{"compound": "K2TeCl6", "space_group": "P21/c", "system": "(10-1) surface", "method": "r²SCAN+rVV10", "specific surface energy [J/m²]": 0.20}
{"compound": "RbBaMnO4", "space_group": "Pnma", "method": "r²SCAN+U", "remark": "the magnetic order is undecided", "maximum local moment m_max [μB]": 1.53, "spontaneous magnetization [T]": 0.19, "lowest energy among non-FM spin configurations, referenced to FM [meV per magnetic atom]": 0.0}
{"compound": "PbY2F8", "space_group": "C2/m", "method": "G0W0 with spin-orbit coupling", "calculated electronic band gap [eV]": 8.43}
{"compound": "V2GeC(0001) surface", "space_group": "P6_3/mmc", "method": "r2SCAN meta-GGA", "specific surface energy [J/m²]": 2.17}
{"compound": "La3Ta2N6(101) surface", "space_group": "I4/mmm", "method": "r2SCAN meta-GGA", "workfunction [eV]": 2.45}
{"compound": "LiMoN2", "space_group": "R3m", "method": "r2SCAN meta-GGA", "heat of formation [eV per atom]": -0.62, "lab value": "LiMoN2 (R3): formation enthalpy = -390 kJ/mol (high-temperature calorimetry)"}
{"compound": "Na2La(CO3)(PO4)", "space_group": "P2_1/m", "method": "r2SCAN meta-GGA", "crystal density [g/cm3]": 3.25, "E_hull (compound itself excluded from the hull) [meV/atom]": 57, "cohesion energy [eV per atom]": 5.61}
{"compound": "TaMoO5", "space_group": "C2/c", "method": "r²SCAN+U", "spin-spiral stabilization energy relative to the most stable collinear configuration [meV per magnetic atom]": 0.1}